Simulation summary

Mg1 O3 Si1 in Ibam / PBE+D3(BJ) / calculated smallest direct gap 4.817 eV [measured: Mg1 O3 Si1 (enstatite, Pbca): band gap = 8.8 eV (300 K, normal-incidence specular reflectance)]
LiSbSe2 in Cm, +1.5% biaxial strain in the (001) plane / DFT (LDA) (remark: doubtful: the gap is so narrow that the bands may be crossed or inverted) / calculated smallest direct gap 0.101 eV
Ga3PSb2 in Imm2 / r2SCAN+rVV10 / calculated smallest direct gap 0.526 eV
ordered Cd₀.₅Zn₀.₅Se₀.₅Te₀.₅ in Pmm2, (001) in-plane biaxial strain of -1% / rev-vdW-DF2 / calculated smallest direct gap 0.345 eV
ordered Sn₀.₂₅Ge₀.₂₅Si₀.₅O₂ in Pmmm, +2.4% [010] uniaxial strain / HSE06@PBE / calculated smallest direct gap 4.101 eV
InSbTe3 in R3m, on the lattice of BiSbTe3 / TPSS (remark: doubtful: the gap is so narrow that the bands may be crossed or inverted) / calculated smallest direct gap 0.614 eV
anatase TiO₂, +3% (100) biaxial strain, out-of-plane dimension fixed / hybrid DFT (HSE06) / calculated smallest direct gap 3.832 eV [measured: unstrained TiO2 (anatase, I41/amd): smallest direct gap = 3.5 eV]
ordered W₀.₅Mo₀.₅S₁.₅Se₀.₅ in P3m1, (0001) in-plane biaxial strain of -2.25% / GW (G₀W₀@PBE) (remark: doubtful) / calculated smallest direct gap 3.202 eV
otavite (CdCO₃) / GW (G₀W₀@PBE) / calculated smallest direct gap 5.528 eV
Ge1 S1 in R3m / optB88-vdW / calculated smallest direct gap 0.616 eV [measured: Ge1 S1 (Pnma): smallest direct gap = 1.6 eV (single crystal, room-temperature absorption)]
anti-Ruddlesden–Popper Ba4As2O in I4/mmm, +2.4% biaxial strain in the (100) plane, other dimensions held / PBEsol+D3 / calculated smallest direct gap 0.810 eV
As1 P1, ultrathin sheet, strained -0.75% along both in-plane axes / DFT (PBEsol) / calculated smallest direct gap 0.614 eV
ordered Mg₁.₅Zn₁.₅WN₄ in Pm, (001) in-plane biaxial strain of -1.5% / HSE06@PBE / calculated smallest direct gap 4.537 eV
Ag1 I1 in Fm3̄m / DFT (r2SCAN) / calculated smallest direct gap 3.020 eV [measured: Ag1 I1 (P63mc): band gap = 2.8 eV]
Nb1 O4 Y1 in P2₁, (001) in-plane biaxial strain of -3% / DFT (r2SCAN) / calculated smallest direct gap 3.357 eV [measured: unstrained Nb1 O4 Y1 (monoclinic fergusonite, C2/c): band gap = 4.55 eV (powder, UV-vis diffuse reflectance)]
scheelite ZrGeO₄ / DFT (PBE) / calculated smallest direct gap 4.106 eV
Cu2 O2 Sr1 in I4₁/amd / SCAN / calculated smallest direct gap 2.096 eV [measured: band gap = 3.3 eV]
β-InSe in P63/mmc / PBE+D3 / calculated smallest direct gap 0.353 eV [measured: band gap = 1.28 eV]
rock salt CaS, (001) in-plane biaxial strain of +0.75% / PBE+D3 / calculated smallest direct gap 3.399 eV [measured: unstrained CaS (NaCl structure, Fm-3m): smallest direct gap = 5.34 eV (2 K, at X)]
ordered AgAl₀.₅Ga₀.₅Te₂ in I4̄ / DFT (PBEsol) / calculated smallest direct gap 0.492 eV
S1 Se1 W1 in R3m, at the lattice parameters of ReSSe / optB88-vdW / calculated smallest direct gap 1.776 eV [measured: S1 Se1 W1 (alloy, P63/mmc): optical gap = 1.77 eV (1 layer, micro-photoluminescence peak)]
zinc blende ZnS, (001) in-plane biaxial strain of +0.5% / GW (G₀W₀@PBEsol) / calculated smallest direct gap 3.289 eV [measured: unstrained ZnS (β, F-43m): band gap = 3.6 eV (0 K)]
orthorhombic BaF₂ in Pnma / DFT (PBE) / calculated smallest direct gap 7.148 eV [measured: BaF2 (fluorite, Fm-3m): smallest direct gap = 11.0 eV (single crystal, Γ15-Γ1 interband transition, above exciton peak, reflection spectra)]
Ge1 La2 O7 Si1 in Cm, at the lattice parameters of In₂GeSiO₇ / hybrid DFT (HSE06) / calculated smallest direct gap 6.208 eV
CsCl-type CsAu, ε = +2.4% along [001], all other strain components zero / r2SCAN+D3(BJ) / calculated smallest direct gap 1.792 eV
CsCl-type RbI in Pm3̄m, (001) in-plane biaxial strain of -2% / GW (G₀W₀@PBE) / calculated smallest direct gap 5.854 eV [measured: unstrained RbI (rocksalt, Fm-3m): band gap = 6.1 eV]
Ag2 C1 O3 in C2/m, at the lattice parameters of Na₂CO₃ / HSE06@PBE / calculated smallest direct gap 2.361 eV
CdZnGeO4 in Imma, on the lattice of CdZnSnO4 / HSE06@PBE / calculated smallest direct gap 1.891 eV
B12 C2 Ge1 in Cm, +2.4% [001] uniaxial strain / DFT (PBE) / calculated smallest direct gap 2.001 eV
GeBi3InSe7 in P3m1 / rVV10 / calculated smallest direct gap 0.389 eV
La1 O3 Y1 in P3m1, (101̄0) in-plane biaxial strain of -0.5% / HSE06@PBE / calculated smallest direct gap 6.211 eV
N2 Na1 Nb1 in R3̄m, (0001) in-plane biaxial strain of +2% / SCAN / calculated smallest direct gap 1.349 eV